First-principles data

ZnMg$_{3}$O$_{4}$ (Cmmm), ε_[100] = +1.5%, uniaxial
functional: GGA-PBE
volume: 9.8 Å3/atom

NaLiSb2Se4 (Cm)
functional: PET-OMat-S (machine-learned potential)
volume: 26.2 Å3/atom

wadsleyite (dimagnesium silicate) (Imma)
functional: PET-OMAD-S (machine-learned potential)
volume: 9.7 Å3/atom
experiment: volume 9.61 Å³/atom (diffraction)

AlCuCo (I4mm)
functional: PET-OMat-S (machine-learned potential)
bulk modulus K: 152 GPa

CoPtFeMn (P4mm), biaxial ε$_{∥}$ = +1.2%, (100) plane
functional: PET-OMat-S (machine-learned potential)
volume: 13.4 Å3/atom

IrFe$_{2}$OsTa$_{4}$ (R$\bar{3}$m)
functional: GGA-PBE
volume: 15.6 Å3/atom

NbTiO$_{4}$ (Pmma), ε_[010] = -2.25%, uniaxial
functional: r²SCAN
calculated bandgap: 0.00 eV

Sn$_{3}$Sr$_{2}$BaO$_{9}$ (P4/mmm), biaxial ε$_{∥}$ = +1.6%, (001) plane
functional: GGA-PBEsol
out-of-plane strain normal to (001): -0.836 %